With N12, we obtain for lithium niobate-type MgTiO3 an elastic-constant Debye temperature TD of 703.1 K. Experiment gives MgTiO3 (R-3) a Debye temperature of 687 K (from elastic constants, from the density and sound velocities measured by Liebermann).
Calculations on BaMoAsO6 in P312, no. 149 with PBEsol+U yield a magnetic moment of 0.11 Bohr magnetons per atom.
With BEEF-vdW, we obtain for Sc2SnN3 in Immm, no. 71 a mean atomic volume of 12.6 Å^3/atom.
With r2SCAN, we obtain for In3Al2PAs4 in R3m, no. 160 an a-axis length of 4.166 Å, a unit-cell parameter c of 51.16 Å, a ρ_calc of 4.724 g/cc and an avg. NN distance rNN of 2.519 Å.
Calculations on RbMgZnBO3Br2 in R3, no. 146 with HSE06 yield an E_f of -2.15 eV atom⁻¹.
With vdW-DF-C09, we obtain for TaCu2 in I4/mmm, no. 139 a mean atomic volume of 13.5 Å^3/atom.
Calculations on Ti2SnS5Se in P3m1, no. 156 with r2SCAN+rVV10 yield a wavenumber of the lowest-lying optical phonon at the Brillouin zone centre (negative if imaginary) of 23.36 cm-1.
With SOGGA, we obtain for Ba4Si3O10 in I4/mmm, no. 139 (remark: doubtful) a mh* (harmonic average over directions) of 1.344 m₀.
With PET-OMAD-S (machine-learned potential), we obtain for InAl5PAs5 in Pmm2, no. 25 (pressure: 8 GPa) an isotropic average of the lattice thermal conductivity tensor at room temperature of 11.08 W/(m K) and a lattice thermal conductivity (κxx + κyy + κzz)/3 at room temperature with one isotope per element of 11.08 W/(m K).
With SOGGA, we obtain for Sn3PbS8 in P422, no. 89 a computed band-gap energy of 0.00 eV.
Calculations on Ta2Mn2Ir3Rh in Fmmm, no. 69 with PBEsol+DMFT yield a largest screened d-shell local moment in the paramagnetic phase of 2.207 μB and a maximum instantaneous local moment of a d shell of 2.790 μB.
Calculations on YCuSe2 in R-3m with LDA yield a mh* (harmonic average over directions) of 0.416 m₀, a c11 of 64.75 GPa, a c12 of 29.56 GPa, a c13 of 50.14 GPa and a c33 of 179.0 GPa.
With r2SCAN, we obtain for TaIr5 in Cmmm, no. 65 a mean atomic volume of 14.7 Å^3/atom.
With MGGAC, we obtain for Cd6Zn2Se5Te3 in P3m1 a mh* (harmonic average over directions) of 0.438 m₀.
Calculations on LiTaIrIn in F-43m with PBEsol on HSE06 bands + spin-orbit coupling yield an electron mobility averaged over all directions at room temperature of 174.7 cm2/V·s and a hole mobility μh at room temperature (averaged over directions) of 149.8 cm2/V·s.
Calculations on Ti2NbPt in Fm-3m with HISS+SOC yield a mean atomic volume of 15.7 Å^3/atom.
With vdW-DF2, we obtain for VNi2Ag in P4/mmm, no. 123 a wavenumber of the lowest-lying optical phonon at the Brillouin zone centre (negative if imaginary) of 77.49 cm-1.
With r2SCAN, we obtain for Zn4SeS2Te in Cm, no. 8 (+1.2% [100] uniaxial strain) a mean atomic volume of 22.6 Å^3/atom.
With LAK, we obtain for TaVSi2 in P2/m, no. 10 a DOS within ~0.2 eV of EF of 0.555 states/eV per atom and an average Fermi velocity of 5.417 10⁵ m/s.
Calculations on Pb3Ge7 in R3m, no. 160 with MS-PBEl yield a DOS within ~0.2 eV of EF of 0.275 states/eV per atom.
With HSE06, we obtain for CaS2 in Immm, no. 71 (fixed BaS2 cell) a computed minimum direct band gap of 3.022 eV.
Calculations on AgBiF4 in I41/amd, no. 141 with r2SCAN yield a static relative permittivity of 37.8.
Calculations on SrBe2As2 in I4/mmm with BEEF-vdW yield a wavenumber of the lowest-lying optical phonon at the Brillouin zone centre (negative if imaginary) of 84.94 cm-1.
With LDA, we obtain for Pb3Ge4S3Se4 in R3m an E_f of -0.39 eV atom⁻¹.
Calculations on PtPdAgSi in P4mm, no. 99 with r2SCAN+SOC yield a DOS within ~0.2 eV of EF of 0.263 states/eV per atom and an average Fermi velocity of 7.552 10⁵ m/s.
Calculations on MoCuAl in Imma, no. 74 with r2SCAN yield a ρ_calc of 7.674 g/cc, an avg. NN distance rNN of 2.534 Å, an a-axis length of 4.770 Å, a b lattice parameter of 4.990 Å, a unit-cell parameter c of 6.781 Å and a mean bond length between the Mo site and its 16 nearest neighbours of 2.877 Å.
Calculations on Al2Te5 in Cmc21, no. 36 with optB88-vdW yield a mean atomic volume of 34.2 Å^3/atom.
Calculations on CdIn2GeO6 in R-3, no. 148 with PBEsol (remark: without LO-TO splitting) yield a highest phonon wavenumber at q = 0 (without LO–TO splitting) of 664 cm-1.
Calculations on Pt2ZnB in Imma, no. 74 with PET-MAD-S 1.6 (machine-learned potential) yield a K0 of 89 GPa.
With PBEsol0, we obtain for tetragonal SrTiO3 (+2% [100] uniaxial strain) a computed minimum direct band gap of 3.950 eV. When unstrained SrTiO3 (I4/mcm) is measured, the band gap is 3.2 eV (single crystal, 4.2 K, spectroscopic ellipsometry).
Calculations on rock-salt SrO (under +2.4% shear between [001] and [110]) with PBEsol yield a strain energy of 1.646 meV atom⁻¹ and a shear stress σs of 1.304 GPa.
With HSE06, we obtain for BaSr3Si8 in R32, no. 155 (remark: doubtful: it includes the strain energy of another functional's geometry) an E_mix (ref. BaSi2 and SrSi2, both P4332) of 2.185 meV atom⁻¹.